Simulation summary

At the LDA level, D022 TiAl₃(100) (slab thickness = 7.7 Å) shows a density of states within about 0.2 eV of the Fermi energy of 0.761 states/eV per atom. According to r²SCAN, a neutral v(As) center (site 4 of 5) in Ga₂In₃As₅ in Cm (40-atom supercell, referenced to the pure elements) has an energy of formation of 2.90 eV. According to r²SCAN, Ni₃Zn₂O₈ in P6₃mc has a lattice constant a of 5.676 Å and a lattice parameter c of 9.068 Å. At the LDA level, a 2D sheet of Ge₂Sb₄SeTe₇ in Cm (1 monolayer) shows a computed energy gap of 0.18 eV. According to AM05, the (001) surface of rock-salt TiN in Fm-3m (6.3 Å film) has a density of states within about 0.2 eV of the Fermi energy of 0.388 states/eV per atom. In the lab, bulk In3PAs2 (alloy, F-43m) shows a band gap of 0.7 eV (0 K, transmission edge and photoluminescence). According to HSE06, the (11-20) surface of In3PAs2 in P3m1 (8.5 Å film) has a computed energy gap of 1.69 eV. At the rev-vdW-DF2 level, TaNb₂CN₂(001) in Immm (slab thickness = 9.5 Å) shows an electron work function of 3.78 eV. In the lab, bulk CdZnSe2 (alloy, F-43m) shows a band gap of 2.1 eV (experimental value quoted from Adachi's 2009 compilation). According to PBE, CdZnSe₂(112̄0) in R3m (slab thickness = 16.8 Å) has a computed lowest direct bandgap of 1.165 eV. According to rev-vdW-DF2, a neutral Seᵢ center in ZrTaSnSe₆ in P3m1 (36 atoms/cell) has a density of states within about 0.4 eV of the Fermi energy of 0.306 states/eV per atom. According to PET-OMat-S+D3(BJ) (machine-learned potential), a 2D sheet of AgP₂BiSe₆ in R3̄ (N = 3 layers) has a cleavage energy Ecl of 0.35 J m⁻². According to PW91, alpha-quartz-type BeF₂(0001) (slab thickness = 7.0 Å) has an ionization potential (IP) of 9.78 eV. According to PBE+U, a 2D sheet of VOCl in Pmmn (1 monolayer) has a magnetic moment per atom of 0.67 Bohr magnetons per atom.